DFT results

formula & symmetry & system & functional & cell volume per atom [A^3/atom] & experiment \\
\hline
La$_3$ZnIn$_2$ & #123 & +1.5% biaxial strain parallel to (001) & PBEsol & 28.2 & - \\
InGa3P2Sb2 & P-4m2 & -2% biaxial strain in the (001) plane & r²SCAN & 25.2 & - \\
Zr$_2$InAl & #123 & -0.5% biaxial strain parallel to (100) & HSE06 & 20.4 & - \\
RbNaBr$_2$ & #166 & - & BEEF-vdW & 35.3 & - \\
Ni3PdC & Pm-3m & - & MACE-MPA-0 (machine-learned potential) & 10.9 & - \\
PtNiCuAl$_3$ & #156 & - & SOGGA11 & 13.7 & - \\
L12 TiAl3 & Pm-3m & -0.5% uniaxial strain along [110] & revTPSS & 15.3 & - \\
TiTaMoRu$_3$ & #156 & - & optB86b-vdW & 15.0 & - \\
Sn$_2$PbSi$_5$ & #111 & - & TPSS & 26.3 & - \\
Li$_3$LaSb$_2$ & #164 & - & LDA & 21.6 & - \\
CdZnSnSe$_4$ & #82 & +1% biaxial strain parallel to (001) & mBEEF & 28.8 & - \\
α-FeSi$_2$ & - & -0.8% biaxial strain parallel to (001) & r²SCAN & 12.1 & unstrained FeSi2 (P4/mmm): volume = 12.47 Å³/atom (diffraction) \\
VSn2S3Se3 & R3 & +1.2% biaxial strain in the (0001) plane & r2SCAN+D3(BJ) & 23.4 & - \\
AlGa$_2$NAs$_2$ & #44 & uniaxial strain ε = +0.75% along [100] & r2SCAN+D3(BJ)-ATM & 17.9 & - \\
W$_2$Re$_2$S$_7$Se & #156 & - & rVV10 & 18.8 & - \\
Sr2PtH4 & I4/mmm & - & BLYP+D3(BJ)-ATM & 14.1 & - \\
In2P2S2TeSe5 & P1 & - & r²SCAN & 29.0 & - \\
Zn4SeS2Te & Cm & +2.4% uniaxial strain along [100] & PET-OMat-S (machine-learned potential) & 23.5 & - \\
Fe3Ge & Pm-3m & -0.8% biaxial strain in the (001) plane & BLYP & 12.6 & unstrained Fe3Ge (P63/mmc): volume = 12.21 Å³/atom (diffraction) \\
Y$_3$Ru$_2$Ga & #123 & - & r²SCAN & 20.7 & - \\
Cr$_5$Mn & #65 & - & SevenNet-l3i5 (machine-learned potential) & 11.4 & - \\
MgZn$_5$Se$_4$Te$_2$ & #157 & - & PBEsol & 24.8 & - \\
Ir$_2$Si & #225 & - & HSE06 & 14.6 & - \\
BaSrCd$_2$F$_8$ & #8 & - & SevenNet-l3i5 (machine-learned potential) & 17.5 & - \\
MgY2SiN4 & I-42m & - & r2SCAN+D3(BJ)-ATM & 14.2 & - \\
Ga$_2$AlBSb$_4$ & #156 & -2% biaxial strain parallel to (0001) & rev-vdW-DF2 & 26.3 & - \\
Sm$_2$Rh$_6$BC & #225 & - & LDA+U & 14.3 & - \\
LaRu$_2$Ge$_2$ & #139 & - & PET-OMAD-S (machine-learned potential) & 18.3 & - \\
Ba$_3$ZnN$_2$O & #123 & - & HSE06 & 22.1 & - \\
inverse spinel Mg2SnO4 & Imma & - & PBEsol & 11.6 & - \\
PbSiGe$_2$ & #12 & uniaxial strain ε = +2% along [010] & HSE06 & 26.3 & - \\
ZrSe5 & Cmcm & -1.6% uniaxial strain along [001] & optPBE-vdW & 27.3 & - \\